Calculated properties

| formula | space group | functional | atomic volume [Å3/atom] | measured |
|---|---|---|---|---|
| C₈H₁₀N₂O₄ | P-1 | r2SCAN+rVV10 | 8.5 | volume = 8.93 Å³/atom (100 K, diffraction) |